DFT results

| formula | space group | system | method | result | lab value |
|---|---|---|---|---|---|
| Ir3In | Pm-3m | - | SG4 | Poisson's ratio νH in the Hill approximation 0.344; aggregate compressional wave velocity VP 4.703 km s⁻¹; shear sound speed (polycrystalline) 2.292 km s⁻¹; θD^el 309.1 K | - |
| h-TiAl2 | - | - | mBEEF | average volume per atom 15.6 Å³ per atom | volume = 16.09 Å³/atom (diffraction) |
| Mg3Ir2RhGa3 | P-62m | - | r²SCAN | ΔEf -0.51 eV per atom | - |
| CdPb3S4 | R3m | at 0.5 GPa | SCAN+rVV10 | calculated band gap 0.93 eV | - |